K3Ir(CN)6 (Pbcn): calculated and measured properties

Volume: calculated: r2SCAN 18.87 Å³/atom | measured: 18.91 Å³/atom (296 K, diffraction)